Calculated properties

When Pd5Ni7 [Cmmm] (on the lattice of Co5Ni7) is calculated with r²SCAN, the total magnetic moment per atom is 0.56 μB per atom.
We ran r²SCAN on Ni3Pd [I4/mmm] and found that its total magnetic moment per atom is 0.67 μB per atom. In the lab, Ni0.75Pd0.25 (alloy, Fm-3m) shows a saturation moment per atom of 0.59 μB.
When Hf2NbMn3 [R-3m] is calculated with vdW-DF-C09, the total magnetic moment per atom is 0.45 μB per atom.
We ran r²SCAN on FeCo2Pt [P4/mmm] and found that its total magnetic moment per atom is 1.76 μB per atom.
When ordered Hf0.5Zr0.5Mn2 [F-43m] (spins up-up-down-down) is calculated with PBEsol, the total magnetic moment per atom is 0.00 μB per atom.
We ran r²SCAN on Fe14AlSn [Cmmm] and found that its total magnetic moment per atom is 2.30 μB per atom.
We ran r²SCAN on IrCo2Ni8 [C2/m] (-3% uniaxial strain along [010], other dimensions held) and found that its total magnetic moment per atom is 0.92 μB per atom.
We ran rVV10 on SnFeH [Pmma] and found that its total magnetic moment per atom is 0.35 μB per atom.
When Ti3Cu2In3 [P-62m] (+0.8% biaxial strain in the (0001) plane) is calculated with HSE06, the total magnetic moment per atom is 0.12 μB per atom.
We ran HSE06 on BaLaFeTaO6 [I-4] (-2.4% uniaxial strain along [100]) and found that its total magnetic moment per atom is 0.40 μB per atom.
We ran MGGAC on MoSbF6 [R-3] and found that its total magnetic moment per atom is 0.38 μB per atom.
We ran r²SCAN on PbMn2F6 [P-31m] (spins alternating (0001) planes) and found that its total magnetic moment per atom is 0.00 μB per atom.